According to GW (G0W0 from PBEsol), hexagonal BN has a calculated smallest direct gap of 5.136 eV. As measured, BN (hexagonal (h-BN), P63/mmc) has a smallest direct gap of 6.4 eV (film, 300 K, photocurrent spectroscopy).